Computed values

formula, symmetry, experiment, method, remark, result
Li2Ni23O24, R-3m, -, r²SCAN+U, -, "maximum magnetic moment on an individual atom 1.67 μ_B; J_s 0.05 T; lowest energy among non-FM spin configurations, referenced to FM -104 meV per magnetic atom"
Ruddlesden-Popper Sr₂IrO₄, -, "ordered moment = 0.208 μB (tetragonal layered perovskite, single crystal, for Ir, 4 K, single-crystal neutron diffraction), saturation moment per atom = 0.02 μB (weak ferromagnetic moment from spin canting, approximate)", r2SCAN, the magnetic order is undecided, "maximum magnetic moment on an individual atom 0.47 μ_B; J_s 0.12 T; absolute value of the spin polarization at E_F 81 %; lowest energy among non-FM spin configurations, referenced to FM 0.0 meV per magnetic atom"
Mn₂Al₃Si, "P4mm, no. 99", -, r2SCAN, the magnetic order is undecided, "maximum magnetic moment on an individual atom 2.82 μ_B; J_s 0.00 T; absolute value of the spin polarization at E_F 0.00 %; lowest energy among non-FM spin configurations, referenced to FM -3 meV per magnetic atom"
Ni3Ge3V2O12, C2/m, -, r²SCAN+U, -, "maximum magnetic moment on an individual atom 1.70 μ_B; J_s 0.00 T; lowest energy among non-FM spin configurations, referenced to FM -27 meV per magnetic atom"
La₅Pb₃O, "I4/mcm, no. 140", -, r2SCAN, -, maximum magnetic moment on an individual atom 0.06 μ_B; J_s 0.04 T; absolute value of the spin polarization at E_F 65 %
Fe₃AlN₄, "P-4m2, no. 115", -, r2SCAN, -, maximum magnetic moment on an individual atom 3.26 μ_B; J_s 0.00 T
Heusler Fe₂TiSn, "Fm-3m, no. 225", -, r²SCAN+rVV10, -, maximum magnetic moment on an individual atom 2.14 μ_B; J_s 0.00 T; absolute value of the spin polarization at E_F 0.00 %
Ti₅Os₂O₂, "P4/mmm, no. 123", -, r2SCAN, -, "maximum magnetic moment on an individual atom 0.64 μ_B; J_s 0.00 T; absolute value of the spin polarization at E_F 0.00 %; lowest energy among non-FM spin configurations, referenced to FM -29 meV per magnetic atom"
Ni2Ge2Se3S, Fmm2, -, r2SCAN, -, "maximum magnetic moment on an individual atom 0.30 μ_B; J_s 0.00 T; absolute value of the spin polarization at E_F 0.00 %; lowest energy among non-FM spin configurations, referenced to FM -4 meV per magnetic atom"
Ti₂FeRh, "Fm-3m, no. 225", -, r2SCAN, -, "maximum magnetic moment on an individual atom 1.89 μ_B; J_s 0.17 T; absolute value of the spin polarization at E_F 44 %; lowest energy among non-FM spin configurations, referenced to FM 33 meV per magnetic atom"
CrV₂Te₃, "P6₃22, no. 182", -, r²SCAN+rVV10, the magnetic order is undecided, "maximum magnetic moment on an individual atom 3.71 μ_B; J_s 0.09 T; absolute value of the spin polarization at E_F 100 %; lowest energy among non-FM spin configurations, referenced to FM -66 meV per magnetic atom"
UReB₄, "Pmmm, no. 47", -, r2SCAN, -, "maximum magnetic moment on an individual atom 2.16 μ_B; J_s 0.00 T; absolute value of the spin polarization at E_F 0.00 %; lowest energy among non-FM spin configurations, referenced to FM -48 meV per magnetic atom"
Ca₂Cu₆Pt₇AuO₂₄, "P-1, no. 2", -, r²SCAN+U, the magnetic order is undecided, "maximum magnetic moment on an individual atom 0.67 μ_B; J_s 0.14 T; lowest energy among non-FM spin configurations, referenced to FM -5 meV per magnetic atom"
NaLiLa4Co2Zn2B2, P4mm, -, r²SCAN+rVV10, -, maximum magnetic moment on an individual atom 0.07 μ_B; J_s 0.01 T; absolute value of the spin polarization at E_F 1 %
CCTO (CaCu₃Ti₄O₁₂), -, "ordered moment = 0.796 μB (for Cu, at 2 K, by neutron diffraction, on a single crystal)", r²SCAN+U, -, "maximum magnetic moment on an individual atom 0.69 μ_B; J_s 0.00 T; lowest energy among non-FM spin configurations, referenced to FM -3 meV per magnetic atom"
VP₂O₇, "P2₁, no. 4", -, r²SCAN+U, the magnetic order is undecided, "maximum magnetic moment on an individual atom 0.82 μ_B; J_s 0.09 T; lowest energy among non-FM spin configurations, referenced to FM 0.0 meV per magnetic atom"
CrTi₂₃O₄₈, "Pmmm, no. 47", -, r²SCAN+U, -, "maximum magnetic moment on an individual atom 1.75 μ_B; J_s 0.00 T; lowest energy among non-FM spin configurations, referenced to FM -2 meV per magnetic atom"
Fe₂Co₃Ga, "P-3m1, no. 164", -, r2SCAN, -, "maximum magnetic moment on an individual atom 3.00 μ_B; J_s 1.70 T; absolute value of the spin polarization at E_F 65 %; lowest energy among non-FM spin configurations, referenced to FM 116.3 meV per magnetic atom"
NiPt, "Pm, no. 6", "Ni0.5Pt0.5 (alloy, Fm-3m): ordered moment = 0.28 μB (for Ni, magnetic diffuse neutron scattering), saturation moment per atom = 0.22 μB (average moment per atom)", r2SCAN, the magnetic order is undecided, "maximum magnetic moment on an individual atom 1.07 μ_B; J_s 0.53 T; absolute value of the spin polarization at E_F 43 %; lowest energy among non-FM spin configurations, referenced to FM 0.0 meV per magnetic atom"
Ba₁₆LaCu₇NpTe₇O₄₈, "Cmmm, no. 65", -, r2SCAN, -, "maximum magnetic moment on an individual atom 0.94 μ_B; J_s 0.00 T; absolute value of the spin polarization at E_F 0.00 %; lowest energy among non-FM spin configurations, referenced to FM -10 meV per magnetic atom"
Ba₈Ru₇O₂₄, "P3m1, no. 156", -, r2SCAN, the magnetic order is undecided, "maximum magnetic moment on an individual atom 1.34 μ_B; J_s 0.00 T; lowest energy among non-FM spin configurations, referenced to FM -40 meV per magnetic atom"
Mn6C3Sb2, P42/m, -, r2SCAN, -, "maximum magnetic moment on an individual atom 3.01 μ_B; J_s 1.23 T; absolute value of the spin polarization at E_F 27 %; lowest energy among non-FM spin configurations, referenced to FM 33 meV per magnetic atom"
Y₂Cr₂C₃, "C2/m, no. 12", -, r2SCAN, -, "maximum magnetic moment on an individual atom 1.60 μ_B; J_s 0.00 T; absolute value of the spin polarization at E_F 0.00 %; lowest energy among non-FM spin configurations, referenced to FM -45 meV per magnetic atom"
Ca₂La₄CoGe₅, "P2₁/m, no. 11", -, r2SCAN, -, "maximum magnetic moment on an individual atom 1.54 μ_B; J_s 0.00 T; absolute value of the spin polarization at E_F 0.00 %; lowest energy among non-FM spin configurations, referenced to FM -5 meV per magnetic atom"
Ru₇Nb₃O₂₀, "Pmmn, no. 59", -, r2SCAN, the magnetic order is undecided, maximum magnetic moment on an individual atom 0.81 μ_B; J_s 0.00 T; absolute value of the spin polarization at E_F 0.00 %
BaZr₄NbRu₂Bi, "P4/nmm, no. 129", -, r2SCAN, -, "maximum magnetic moment on an individual atom 0.20 μ_B; J_s 0.00 T; absolute value of the spin polarization at E_F 0.00 %; lowest energy among non-FM spin configurations, referenced to FM -17 meV per magnetic atom"
Nd₂Ir₂O₇, "Cmc2₁, no. 36", "Nd2Ir2O7 (pyrochlore, Fd-3m): ordered moment = 2.4 μB (powder, for Nd, neutron scattering)", r2SCAN, 4f moments left out; the magnetic order is undecided, "maximum magnetic moment on an individual atom 0.44 μ_B; J_s 0.14 T; absolute value of the spin polarization at E_F 43 %; lowest energy among non-FM spin configurations, referenced to FM -1 meV per magnetic atom"
Co₁₀Te₃, "P6₃/mmc, no. 194", -, r2SCAN, -, "maximum magnetic moment on an individual atom 2.09 μ_B; J_s 1.15 T; absolute value of the spin polarization at E_F 49 %; lowest energy among non-FM spin configurations, referenced to FM 29 meV per magnetic atom"
Sc₇As₃Se, "P3m1, no. 156", -, r2SCAN, the magnetic order is undecided, "maximum magnetic moment on an individual atom 0.26 μ_B; J_s 0.05 T; absolute value of the spin polarization at E_F 15 %; lowest energy among non-FM spin configurations, referenced to FM 0.0 meV per magnetic atom"
VPt₈, "I4/mmm, no. 139", -, r2SCAN, the magnetic order is undecided, "maximum magnetic moment on an individual atom 0.58 μ_B; J_s 0.01 T; absolute value of the spin polarization at E_F 13 %; lowest energy among non-FM spin configurations, referenced to FM 2 meV per magnetic atom"
MoGa₆Al₇Sb₆As₇F, "R3, no. 146", -, r²SCAN+rVV10, -, "maximum magnetic moment on an individual atom 2.73 μ_B; J_s 0.00 T; absolute value of the spin polarization at E_F 0.00 %; lowest energy among non-FM spin configurations, referenced to FM -11 meV per magnetic atom"
AgCr₂O₄, "Fd-3m, no. 227", -, r2SCAN, -, "maximum magnetic moment on an individual atom 2.27 μ_B; J_s 0.74 T; absolute value of the spin polarization at E_F 100 %; lowest energy among non-FM spin configurations, referenced to FM 38 meV per magnetic atom"